crystal & space group & system & method & remark & result & experiment \\
\hline
MgScAlO₄ & R3m & Zn atom occupying an Al lattice site, sublattice concentration 1/4 & DFT-HSE06 & - & calculated max. energy gap near EF 4.630 eV; calculated electronic gap between occupied and empty levels 0.333 eV; net magnetic moment of the simulation cell (spin only) 1 μB; maximum atom-resolved spin moment 0.329 μB & - \\
hexagonal cesium cadmium bromide & - & In atom occupying a Cd lattice site, sublattice concentration 1/6 & HSE06@PBE & - & calculated max. energy gap near EF 2.135 eV; calculated electronic gap between occupied and empty levels 0.808 eV; net magnetic moment of the simulation cell (spin only) 1 μB; maximum atom-resolved spin moment 0.232 μB & undoped CsCdBr3 (P63/mmc): optical gap 4.1 eV (experimental value quoted from earlier work) \\
ScAlO3 & R3 & Zr substituting for Sc (site 2 of 2), 1 in 8 & RPBE & doubtful: it includes the strain energy of another functional's geometry & substitution energy E_sub 2.30 eV & - \\
FePtNi₆ & Fm3̄m & - & WC & - & density of states N(E) averaged over approximately EF ± 0.4 eV 1.143 states/eV per atom; spin polarization near the Fermi level -56.03 %; maximum atom-resolved spin moment 2.954 μB & - \\
SnGeO₄ & P2/c & - & DFT-r2SCAN & - & calculated energy band gap 1.87 eV & - \\
Mg₃ZnSe₄ & R3̄m & - & DFT-PBEsol & without LO-TO splitting & highest phonon wavenumber at q = 0 (without LO–TO splitting) 327 cm^-1 & - \\
SnSi4C3Ge2 & R3m & (11-20) surface, 5.3 Å film & DFT-r2SCAN & - & work function φ 4.63 eV & - \\
PtPd2Ni & R3m & - & DFT-PBEsol & - & average volume per atom 13.8 Å³ per atom & - \\
In₂AsSb & P4̄m2 & Sn atom occupying an In lattice site (next to 4 As), with 12.5% tin & DFT (LDA) & - & calculated electronic gap between occupied and empty levels 0.000 eV & - \\
Au₅Cd₈ & I4̄3m & Ag atom occupying an Au lattice site (13-fold site), sublattice concentration 1/10 & PET-OMAD-S (machine-learned potential) & - & substitution energy E_sub 0.14 eV & - \\
(010)-oriented Ti₂N₂O surface & Cmc2₁ & 6.1 Å thin film & DFT-PBE & - & ionization potential (IP) 4.81 eV & - \\
cotunnite-type SrH2 & Pnma & neutral Li interstitial, 24-atom cell & r2SCAN+rVV10 & doubtful: the moment doesn't fit the electron count, so bands are partly filled on this k-mesh & net magnetic moment of the simulation cell (spin only) 0.749 μB; maximum atom-resolved spin moment 0.041 μB & - \\
ScIn2Al3N6 & P3m1 & - & HSEsol & - & calculated max. energy gap near EF 1.754 eV; calculated electronic gap between occupied and empty levels 1.754 eV & - \\
(101̄1)-oriented trigonal tellurium surface & - & 5.3 Å thin film & HSE06+D3(BJ) & - & calculated energy band gap 0.00 eV & bulk Te (hexagonal, P3121): band gap 0.32 eV (electrical conductivity) \\
ZnCd2Hg3S3Te3 & Cm & neutral Ar interstitial, 36-atom cell, from the pure elements & DFT-r2SCAN & - & ΔEf 1.54 eV & - \\
MgZnGeO₄ & I2₁2₁2₁ & neutral Ge-site vacancy, supercell of 28 atoms & DFT-PBEsol & - & calculated max. energy gap near EF 1.681 eV; calculated electronic gap between occupied and empty levels 0.333 eV & - \\
PdCrO2 & R-3m & neutral C interstitial, 28-atom cell, from the pure elements & SCAN & not the ground state; doubtful: it includes the strain energy of another functional's geometry & ΔEf 2.51 eV & - \\
ZrSiC₂ & P6₃mc & - & PBE0@PBE & - & calculated energy band gap 2.22 eV & - \\
AgCrZrSe₄ & P2/m & Co atom occupying a Cr lattice site, sublattice concentration 1/4 & DFT-PBE & - & net magnetic moment of the simulation cell (spin only) 9 μB; maximum atom-resolved spin moment 2.764 μB & - \\
Ti₂SnN₃Br & P4/mmm & - & PET-OMat-S (machine-learned potential) & - & K0 147 GPa & - \\
(110)-oriented CoNiSi₂ surface & P4/mmm & 7.8 Å thin film & DFT-PBEsol & - & calculated energy band gap 0.00 eV & - \\
YRu2Si2 & I4/mmm & (100) surface, 4.1 Å film & DFT-r2SCAN & - & density of states N(E) averaged over approximately EF ± 0.2 eV 0.845 states/eV per atom & - \\
GeSi₃O₈ & P4̄ & - & HSE06@PBE & - & calculated max. energy gap near EF 7.107 eV; calculated electronic gap between occupied and empty levels 7.107 eV & - \\
(110)-oriented MnFeNi surface & I4mm & 3.5 Å thin film & MEAM (force field) & not the ground state & surface formation energy 1.93 J m⁻² & - \\